r2SCAN run on Ba3SrMg2Si4O14 (space group Cm) (remark: signs depend on the cell's orientation) finished: ionic Pockels coefficient r11 = 0.35 pm/V, ionic Pockels coefficient r42 = 0.30 pm/V, ionic Pockels coefficient r21 = -0.21 pm/V, ionic Pockels coefficient r51 = -0.23 pm/V, ionic Pockels coefficient r23 = 0.19 pm/V, ionic Pockels coefficient r62 = -0.06 pm/V
HSE06 + SOC run on WGe2 (space group I4/mmm), electrons finished: thermopower at 600 K for a doping level of 1e+18 cm⁻³ = -13 μV K⁻¹, thermopower at 600 K for a doping level of 1e+19 cm⁻³ = -13 μV K⁻¹, thermopower at 600 K for a doping level of 1e+20 cm⁻³ = -16 μV K⁻¹, thermopower at 600 K for a doping level of 1e+21 cm⁻³ = -34 μV K⁻¹
r²SCAN+rVV10 run on Mg2Ga2Te5 (space group P-3m1) finished: Mg RMS displacement per axis at 0 K = 0.066 Å, Ga RMS displacement per axis at 0 K = 0.047 Å, Te RMS displacement per axis at 0 K = 0.043 Å
r²SCAN + SOC run on CuGaI4 (space group I-4) finished: Seebeck coefficient α at 900 K without doping = -190 μV K⁻¹
r²SCAN+U run on Ba4Mn3HfO12 (space group R-3m) finished: Ba-projected mean phonon frequency = 105 cm⁻¹, Mn-projected mean phonon frequency = 343 cm⁻¹, Hf-projected mean phonon frequency = 164 cm⁻¹, O-projected mean phonon frequency = 413 cm⁻¹
r²SCAN + SOC run on Ca6Se5S (space group C2/m), conduction-band electrons finished: thermopower at 300 K for a doping level of 1e+18 cm⁻³ = -497 μV K⁻¹, thermopower at 300 K for a doping level of 1e+19 cm⁻³ = -301 μV K⁻¹, thermopower at 300 K for a doping level of 1e+20 cm⁻³ = -126 μV K⁻¹, thermopower at 300 K for a doping level of 1e+21 cm⁻³ = -29 μV K⁻¹
r²SCAN+rVV10 run on RuOCl2 (space group Immm), at 600 K (remark: These force constants put the top of the spectrum at 860 cm⁻¹, where frozen waves give 912, so the fit is doubtful) finished: phononic part of the thermal conductivity = 21 W m-1 K-1, lattice thermal conductivity without isotope scattering = 22 W m-1 K-1, κL at 100 nm grain size = 14 W m-1 K-1, lattice component of thermal diffusivity = 9.6 mm²/s, isochoric volumetric heat capacity = 2.16 MJ/(m³ K), heat-capacity-weighted anharmonic phonon linewidth as a percentage of frequency = 1.5
r²SCAN+rVV10 and r²SCAN run on ZnBeTe2 (space group P-4m2) finished: max. longitudinal piezo coefficient e = 0.13 C m⁻², largest longitudinal piezoelectric modulus d = 1.6 pC/N, maximum shear piezoelectric charge constant = 2.9 pC/N, magnitude of the hydrostatic piezoelectric strain constant = 0.0 pC/N, highest longitudinal piezoelectric coefficient g = 19.0 mV m/N, maximum thickness-mode electromechanical coupling coefficient k_t² = 0.2 %
r²SCAN + SOC run on stannite Cu2CdSnTe4, holes (remark: The undoped crystal's own electrons and holes change the coefficient by 10 μV/K or more up to 10¹⁹ per cm³ at 300 K, up to 10²⁰ at 600 K and up to 10²⁰ at 900 K, and the second set's often at heavier doping and lower temperature too. Those values, of which some even have their sign reversed, hang on the gap, and on giving electrons and holes the same relaxation time. r2SCAN usually makes a gap too narrow. HSE06 gives these bands a gap of 0.51 eV) finished: maximum PF/τ at 300 K = 4.7 ×10¹⁰ W/(m K² s), maximum PF/τ at 600 K = 17 ×10¹⁰ W/(m K² s), maximum PF/τ at 900 K = 35 ×10¹⁰ W/(m K² s)
r2SCAN run on K2EuF6 (space group Immm) finished: first moment of the normalized phonon density of states = 211 cm⁻¹, TD derived from the average phonon frequency = 404 K, widest gap in the phonon density of states = 0 cm⁻¹, energy of zero-point lattice vibrations = 39.2 meV atom⁻¹, mass-specific isochoric heat capacity at 298 K = 0.591 J g⁻¹ K⁻¹
r2SCAN run on Cs2Pt3O8 (space group C2/m) finished: Cs RMS displacement per axis at 0 K = 0.046 Å, Pt RMS displacement per axis at 0 K = 0.028 Å, O RMS displacement per axis at 0 K = 0.055 Å
r²SCAN+rVV10 and HSE06 run on TcH3C2O2Cl2 (space group P-1) finished: frequency of the most intense IR-active phonon = 1451 cm⁻¹, IR intensity of the most intense mode = 389 km/mol, ΣI_IR = 2323 km/mol, frequency of the highest polar LO mode = 3158 cm⁻¹
r²SCAN+rVV10 and r²SCAN run on LiGaBr4 (space group P2_1/c) finished: dimensionless Fröhlich coupling strength for electrons = 2.36, e⁻ polaron binding energy = 70 meV, electron effective mass including polaronic renormalisation = 0.89 m_0, averaged LO-phonon energy ELO = 29 meV
r2SCAN run on Sc2CuAl3 (space group R-3m) finished: Sc RMS displacement per axis at 298 K = 0.077 Å, Cu RMS displacement per axis at 298 K = 0.089 Å, Al RMS displacement per axis at 298 K = 0.077 Å
r2SCAN run on Ba2YBiO6 (space group Pn-3) finished: cell volume per atom = 15.9 Å3/atom [observed: Ba2YBiO6 (Fm-3m): volume = 15.73 Å³/atom (diffraction)]
r²SCAN+rVV10 run on MgZnSe2 (space group Cm), at 300 K finished: phononic part of the thermal conductivity = 12 W m-1 K-1, lattice thermal conductivity without isotope scattering = 13 W m-1 K-1, κL at 100 nm grain size = 6.0 W m-1 K-1, lattice component of thermal diffusivity = 7.8 mm²/s, isochoric volumetric heat capacity = 1.60 MJ/(m³ K), heat-capacity-weighted anharmonic phonon linewidth as a percentage of frequency = 0.83
r2SCAN run on montebrasite (LiAl(PO4)(OH)), at 300 K finished: third-order force as a percentage of the second-order force for classical thermal displacements = 15, 4ph percentage of the scattering rate of heat-carrying modes = 8, off-diagonal contribution to lattice thermal conductivity in percent = 6
r2SCAN run on Ti4GaC2 (space group Cmcm) finished: Ti RMS displacement per axis at 298 K = 0.059 Å, Ga RMS displacement per axis at 298 K = 0.068 Å, C RMS displacement per axis at 298 K = 0.063 Å
r2SCAN run on Ag2GaBSe4 (space group I-4) (remark: without LO-TO splitting) finished: highest Γ-point phonon frequency = 536 cm⁻¹
r²SCAN+U run on La2NiCoO6 (space group R-3) (remark: without LO-TO splitting) finished: highest Γ-point phonon frequency = 584 cm⁻¹
r2SCAN run on Ru7IrO16 (space group Immm), at 600 K finished: median free path of the heat carriers = 75 nm, median speed of heat-carrying phonons = 4.0 km/s, median phonon lifetime (heat-carrying modes) = 16 ps
r²SCAN+U run on CuFeF6 (space group R-3), at 300 K finished: phononic part of the thermal conductivity = 9.6 W m-1 K-1, lattice thermal conductivity without isotope scattering = 9.6 W m-1 K-1, κL at 100 nm grain size = 7.3 W m-1 K-1, lattice component of thermal diffusivity = 3.3 mm²/s, isochoric volumetric heat capacity = 2.87 MJ/(m³ K), heat-capacity-weighted anharmonic phonon linewidth as a percentage of frequency = 1.8
r²SCAN+rVV10 run on GeSb4S7 (space group P2_1/m), at 300 K finished: κL,b = 2.9 W m-1 K-1
r²SCAN+U run on AgNiF6 (space group P2_1/c), at 600 K finished: lattice thermal conductivity κL of an individual 100 nm crystallite along the a axis = 3.0 W m-1 K-1, grain-interior phonon thermal conductivity parallel to b at 100 nm grain size = 3.4 W m-1 K-1, c-axis κph within one 100 nm crystallite = 2.9 W m-1 K-1